DFT results

Q: What does DFT-LDA give for C8H7Cl4N2O2 (P21/m) (at 1.5 GPa)?
A: The volume is 10.1 Å³ per atom.
As measured, C8H7Cl4N2O2 (P21/m) at ambient pressure has a volume of 11.99 Å³/atom (100 K, diffraction).

Task: estimate the PET-OMat-S+D3(BJ) (machine-learned potential) result for C₅H₅FBrN (P2₁/m) (at 6 GPa).
Answer: volume 9.3 Å³ per atom